CaZn2P2 (C2/m, monoclinic) / r²SCAN / lattice constant a: 6.950 Å / lattice constant b: 4.013 Å / lattice constant c: 6.813 Å / density: 4.068 g/cm³ / mean distance to the nearest neighbour: 2.523 Å / mean distance from Ca to its 6 nearest neighbours: 2.931 Å
Hg5Se2Te3 (Cm, monoclinic), Cd substitutional on Hg (Cd_Hg) (site 5 of 5), 1 in every 15 substituted / GGA-PBE / lattice constant a: 7.956 Å / lattice constant b: 4.594 Å / lattice constant c: 18.95 Å / mean distance from the doped site to its 4 nearest neighbours: 2.845 Å / change in volume per atom: -0.092 %
NbW2S4Se2 (Cm, monoclinic), Al substitutional on W (Al_W) (next to 3 S and 3 Se), 16.7% Al substitution / PBE+D3(BJ) / lattice constant a: 12.23 Å / lattice constant b: 3.264 Å / lattice constant c: 9.691 Å / mean distance from the doped site to its 6 nearest neighbours: 2.497 Å / change in volume per atom: 1.253 %
LiAuI4 (P21/c) / PBE+D3(BJ) / lattice constant a: 7.056 Å / lattice constant b: 4.263 Å / lattice constant c: 14.29 Å / density: 6.167 g/cm³ / mean distance to the nearest neighbour: 2.714 Å / β of the conventional cell: 117.0 ° [expt.: a = 7.1, b = 4.339 Å (diffraction, on the paper's own axes)]
BaPbGe2O6 (P4/mmm, tetragonal) / GGA-PBEsol / lattice constant a: 5.488 Å / lattice constant c: 3.880 Å
TaWSe4 (P-6m2), S substituting for Se (next to 3 W), 1 in 16 / PBE+D3(BJ) / lattice constant a: 3.344 Å / lattice constant c: 12.67 Å / mean distance from the doped site to its 3 nearest neighbours: 2.423 Å / change in volume per atom: -0.713 %
Cs2SBr3I3 (R3m, rhombohedral) / GGA-PBEsol / lattice constant a: 7.765 Å / lattice constant c: 18.82 Å / density: 4.655 g/cm³ / mean distance to the nearest neighbour: 2.876 Å / mean distance from Cs to its 12 nearest neighbours: 3.872 Å
Pb5S3Te2 (R-3m, rhombohedral) / GGA-PBEsol / lattice constant a: 4.321 Å / lattice constant c: 52.84 Å / density: 8.090 g/cm³ / mean distance to the nearest neighbour: 3.012 Å / shortest distance between two atoms: 2.967 Å